As8Te9 [R-3m] by r²SCAN+rVV10 (remark: without LO-TO splitting) -> top zone-centre optical mode 226 1/cm
Na2Li2B2O5 [Cmcm] by r2SCAN -> Frohlich constant for electrons 2.96, electron-polaron binding energy E_b 202 meV, electron polaron effective mass 1.1 m_e, hole polaron coupling constant (Froehlich alpha) 9.03, average LO phonon energy 65 meV
NASICON-type RbSn2(PO4)3, conduction-band electrons by r²SCAN+SOC -> Seebeck coefficient α for a doping density of 1e+18/cm³ at 300 K -410 μV/K, Seebeck coefficient α for a doping density of 1e+19/cm³ at 300 K -219 μV/K, Seebeck coefficient α for a doping density of 1e+20/cm³ at 300 K -72 μV/K
BaAl2Sb2O7 [R32], conduction-band electrons by HSE06+SOC -> Seebeck coefficient α for a doping density of 1e+18/cm³ at 600 K -664 μV/K, Seebeck coefficient α for a doping density of 1e+19/cm³ at 600 K -466 μV/K, Seebeck coefficient α for a doping density of 1e+20/cm³ at 600 K -268 μV/K, Seebeck coefficient α for a doping density of 1e+21/cm³ at 600 K -83 μV/K
SrCa2SbN [P4/mmm], holes by r²SCAN+SOC (remark: The undoped crystal's own electrons and holes change the coefficient by 10 μV/K or more up to 10¹⁸ per cm³ at 600 K and up to 10¹⁹ at 900 K, and the second set's often at heavier doping and lower temperature too. Those values hang on the gap, and on giving electrons and holes the same relaxation time. r2SCAN usually makes a gap too narrow. HSE06 gives these bands a gap of 0.87 eV) -> Seebeck coefficient α for a doping density of 1e+18/cm³ at 900 K 74 μV/K, Seebeck coefficient α for a doping density of 1e+19/cm³ at 900 K 319 μV/K, Seebeck coefficient α for a doping density of 1e+20/cm³ at 900 K 181 μV/K, Seebeck coefficient α for a doping density of 1e+21/cm³ at 900 K 87 μV/K
B3 MgSe by r2SCAN -> fixed-lattice dE_VBM/dT at 300 K 0.56 meV/K, shift of the valence band top due to zero-point vibrations in a fixed cell 112 meV, valence band edge shift at 300 K (fixed lattice) 232 meV
NaCoH2BP2O9 [P21/c] by HSE06 -> high-frequency dielectric constant 2.48, refractive index 1.57, birefringence magnitude 0.027, below-bandgap Fresnel reflectance 0.050, electronic contribution to the polarizability 13.4 Å³ per formula unit
C40 NbSi2 [P6422] by r2SCAN -> λ_e-ph 0.36, Σλ_ν/λ for the three lowest phonon branches (ν = 1–3) 23 %, superconducting transition temperature 0.22 K, superconducting critical temperature T_c (anisotropic calculation) 0.24 K, T_c^McMillan 0.25 K, Allen–Dynes T_c 0.25 K [experiment: superconducting temperature 0.13 K]
gamma-P3N5, temperature: 300 K by r2SCAN -> heat-carrier mean free path (median) 120 nm, v_median of heat-carrying phonons 6.2 km/s, median relaxation time of heat-carrying phonons 13 ps
CuGeON [Pmc21], conduction-band electrons by HSE06+SOC -> Seebeck coefficient α for a doping density of 1e+18/cm³ at 600 K -500 μV/K, Seebeck coefficient α for a doping density of 1e+19/cm³ at 600 K -305 μV/K, Seebeck coefficient α for a doping density of 1e+20/cm³ at 600 K -134 μV/K, Seebeck coefficient α for a doping density of 1e+21/cm³ at 600 K -70 μV/K
WO3 [P212121], temperature: 600 K by r2SCAN -> κ_lat (a axis) 4.3 W m-1 K-1, κ_L,b 5.3 W m-1 K-1, lattice thermal conductivity κ_l in the c direction 3.0 W m-1 K-1
KTmS2 [R-3m] by r2SCAN -> ν of the strongest IR band 183 1/cm, intensity of the strongest infrared line 1056 km/mol, total IR intensity 1346 km/mol, highest LO frequency of the IR-active modes 303 1/cm